DFT results

Calculations on Al4NP2Sb (Pmm2) with r2SCAN meta-GGA yield an enthalpy of formation of -0.53 eV per atom.
Calculations on VRu2Ga (P42/mmc) with r2SCAN meta-GGA yield a ΔE relative to the Fm-3m configuration of 72.11 meV/atom.
Calculations on Nb4W2PtCu (R-3m) with HSE06 hybrid DFT yield a D(E) averaged from about 0.2 eV below to about 0.2 eV above EF of 0.814 states/eV per atom.
Calculations on Ti2Cu7 (Fmmm) with EAM (force field) yield a frequency of the lowest Γ-point optical mode (negative values denote imaginary frequencies) of 66.52 cm-1.
Calculations on TaMn2In (P4/mmm) with PET-OMat-S (machine-learned potential) yield an elastic stiffness c44 of 72.67 GPa, a νH of 0.252, a longitudinal sound velocity vl (polycrystalline) of 3.799 km/s, an isotropic aggregate VS of 2.188 km/s and a Debye temperature derived from elastic moduli of 287.9 K.
With DFT (PBEsol), we obtain for Cs2AuBi (Cmcm) (+1.5% (100) biaxial strain) an atomic volume of 43.4 Å^3/atom.
Calculations on C12H4F4Cl2O2 (P-1) with GAM yield a directionally averaged hole effective mass (harmonic mean) of 2.657 m₀.
With r2SCAN meta-GGA, we obtain for RuIrAg3Al5 (Cm) (at the lattice parameters of RuIrCu3Al5) an avg. NN distance rNN of 2.462 Å and an average distance from the Ag site to its first coordination shell of 2.615 Å.
With r2SCAN meta-GGA, we obtain for BaNiBiO6 (P312) (at the lattice parameters of BaPtBiO6) a magnetic moment per atom of 0.11 Bohr magnetons per atom.
With r2SCAN meta-GGA, we obtain for CaZrO3 (Cmcm) an atomic volume of 13.1 Å^3/atom. As measured, CaZrO3 (Pm-3m) has a volume of 12.99 Å³/atom (diffraction).
Calculations on Cd3Hg2Zn3S8 (P3m1) with r2SCAN meta-GGA yield an atomic volume of 23.3 Å^3/atom.
Calculations on NaCa2Ga4 (Immm) (-1.5% (100) biaxial strain) with r2SCAN meta-GGA yield a D(E) averaged from about 0.2 eV below to about 0.2 eV above EF of 0.424 states/eV per atom and an average in-plane stress (tensile positive) of -0.787 GPa.
With DFT (PBEsol), we obtain for PbTiAs2O8 (C2/m) a median photon energy hν for optical transitions of 6.429 eV and a directionally averaged hole effective mass (harmonic mean) of 0.962 m₀.
With r2SCAN meta-GGA, we obtain for MgSc2Ir (P4/mmm) (-0.5% (110) biaxial strain) a lattice constant a of 3.139 Å, a unit cell dimension c of 8.265 Å, a crystal density of 6.248 g/cm^3, an avg. NN distance rNN of 2.857 Å, a d_min(Ir–first shell) of 2.763 Å and a longest Ir bond length in the first coordination shell of 2.782 Å.
Calculations on MoNb2AlC3 (R3m) with OFR2 (remark: doubtful: it includes the strain energy of another functional's geometry) yield an enthalpy of formation of -0.27 eV per atom.
Calculations on Cu5Sn (C2/m) with DFT-LDA yield a D(E) averaged from about 0.2 eV below to about 0.2 eV above EF of 0.261 states/eV per atom.
With DFT (PBEsol), we obtain for La3Pd4Cu4 (Immm) an enthalpy of formation of -0.47 eV per atom.
With HSE06 hybrid DFT, we obtain for Li2SiWO6 (R-3) (R-3 ordering, 0% unlike pairs) (remark: doubtful: it includes the strain energy of another functional's geometry) a ΔE relative to the R3 configuration of 192.8 meV/atom.
Calculations on WRu2Zn (P4/mmm) with DFT (PBEsol) yield an atomic volume of 13.9 Å^3/atom.
With r2SCAN meta-GGA, we obtain for CsCl-type TiAu an atomic volume of 17.3 Å^3/atom. As measured, it has a volume of 17.23 Å³/atom (diffraction).
Calculations on CaCrNiAs2 (I-4m2) (spins 120° spiral) with DFT (PBEsol) yield a magnetic moment per atom of 0.00 Bohr magnetons per atom.
With vdW-DF2, we obtain for Sr3Zr2O7 (I4/mmm) a calculated minimum direct band gap of 3.620 eV.
Calculations on Ba3Sr5Ti8O24 (P4/mmm) (+1.5% biaxial strain in the (110) plane) with r2SCAN meta-GGA yield an atomic volume of 12.6 Å^3/atom.
Calculations on MnAu5 (Pmmn) with r2SCAN meta-GGA (remark: doubtful: it includes the strain energy of another functional's geometry) yield an enthalpy of formation of -0.14 eV per atom.
Calculations on Ta2WMoSe8 (P-6m2) ([11-20] axis strained uniaxially by -0.8%) with rev-vdW-DF2 yield an atomic volume of 21.2 Å^3/atom.
Calculations on Ga3Al2N4Sb (Cm) (+3% (001) biaxial strain) with DFT (PBEsol) yield a lattice constant a of 11.46 Å, a lattice parameter b of 3.324 Å, a unit cell dimension c of 8.372 Å, a crystal density of 5.387 g/cm^3, an avg. NN distance rNN of 2.026 Å and a d_min(N–first shell) of 1.952 Å.
Calculations on CaPdO3 (P63mc) with TASK (remark: doubtful) yield an effective mass of electrons of 4.54 m₀.
Calculations on TiPt2S2Se4 (P-3m1) with TPSS yield a D(E) averaged from about 0.2 eV below to about 0.2 eV above EF of 0.299 states/eV per atom.
Calculations on fluorine (R-3m) (8 GPa) with HSE06+D3 (remark: doubtful: two programs disagree under rVV10) yield a calculated bandgap energy of 5.29 eV.
Calculations on La2Lu2SiGeO (I4mm) with HSE06 hybrid DFT yield a D(E) averaged from about 0.4 eV below to about 0.4 eV above EF of 0.595 states/eV per atom.
Calculations on ZrTi7Au2Ag2 (I4mm) (+2.25% (001) biaxial strain, out-of-plane dimension fixed) with DFT (PBEsol) yield a D(E) averaged from about 0.4 eV below to about 0.4 eV above EF of 0.790 states/eV per atom, an E_strained − E_unstrained of 12.69 meV/atom and an average in-plane stress (tensile positive) of 5.481 GPa.
Calculations on HfTa2Co3Zn6 (Cmm2) (on the lattice of HfTa2Rh3Zn6) with r2SCAN meta-GGA yield a D(E) averaged from about 0.4 eV below to about 0.4 eV above EF of 0.636 states/eV per atom.